PBEsol, with HSE06's band energies gives trigonal ZnSrOTe [P3m1] (carriers: holes) a hole mobility μ_h along the most favorable axis, calculated with full matrix elements of 97 cm²/Vs, a μ_p in the basal plane of a uniaxial (tetragonal, trigonal or hexagonal) crystal of 97 cm²/Vs, a hole mobility μ_h along the tetragonal, trigonal or hexagonal c axis of 13 cm²/Vs, a p-type weighted mobility μ_p(m_d*/m_0)^(3/2) of 23 cm²/Vs, a hole transport lifetime τ_tr of 13 fs and an abs(S) at n_h = 10¹⁸ cm⁻³ (same model) of 370 μV K⁻¹.
DFT-r2SCAN predicts that the (010) surface plane of orthorhombic Re2W2PbO12 [Fmmm] has a surface formation energy of 0.91 J/m^2.
r2SCAN+U gives triclinic Ti3Cu6Li2GeO12 [P-1] a mean atomic volume of 11.0 Å³ per atom.
DFT-HSE06 predicts that rhombohedral AlCdSbTe [R3m] (non-spin-polarized) has a theoretical bandgap energy of 1.62 eV.
DFT-r2SCAN predicts that Mg6Ga2N [P4/mmm] has a heat of formation of -0.32 eV per atom.
As measured, CuAl2 (I4/mcm) has a bulk modulus of 117 GPa (powder, equation of state fit). DFT (LDA) gives khatyrkite (copper dialuminide) a bulk modulus of 116 GPa.
DFT-r2SCAN predicts that rhombohedral Hf3B3N [R-3m] has a mean atomic volume of 11.3 Å³ per atom.
DFT-r2SCAN gives cubic CdPb3O4 [P-43n] a heat of formation of -0.92 eV per atom.